Simulation summary

hexagonal-diamond Ge (P63/mmc), +1.6% uniaxial deformation along [11-20] by GFN1-xTB (tight binding) -> calculated band gap Eg 0.0 eV
ilmenite NaSbO3 by DFT (PBEsol) -> calculated band gap Eg 2.8 eV; vs observed: band gap = 3.6 eV (ilmenite)
Mn3S4 (Fd-3m) by DFT (LDA) (remark: not the ground state) -> calculated band gap Eg 0.0 eV
GeO2 (P41212) by hybrid DFT (HSE06) -> calculated band gap Eg 5.5 eV; vs observed: GeO2 (rutile, P42/mnm): optical gap = 5.35 eV (direct-allowed transition)
B2 CoAl (Pm-3m), +2% biaxial strain in (001), no Poisson relaxation by DFT (PBE) -> calculated band gap Eg 0.0 eV; vs observed: unstrained CoAl (Pm-3m): band gap = 0 eV (metallic, no gap)
vacancy-ordered double perovskite Cs2TiCl6, P = 1.5 GPa by GW (G₀W₀@PBEsol) -> calculated band gap Eg 4.8 eV; vs observed: Cs2TiCl6 (Fm-3m): optical gap = 2.54 eV (film, optical absorption onset)
rocksalt AgCl (Fm-3m) by GW (G₀W₀@PBE) -> calculated band gap Eg 2.4 eV; vs observed: band gap = 3.0 eV
MgY2O4 (I4/mmm) by LAK -> calculated band gap Eg 3.7 eV
AgAl (Cmmm), P = 5 GPa by DFT (PBE) -> calculated band gap Eg 0.0 eV
α-Ga2O3, +1% uniaxial deformation along [0001] by HSE06@PBE -> calculated band gap Eg 4.3 eV; vs observed: unstrained Ga2O3 (α, corundum, R-3c): band gap = 5.1 eV
InSe, sheet, +0.5% biaxial strain in its plane by AM05 -> calculated band gap Eg 1.5 eV
In3Ga2AlN6 (P3m1), +3% uniaxial deformation along [11-20] by PW91 -> calculated band gap Eg 0.2 eV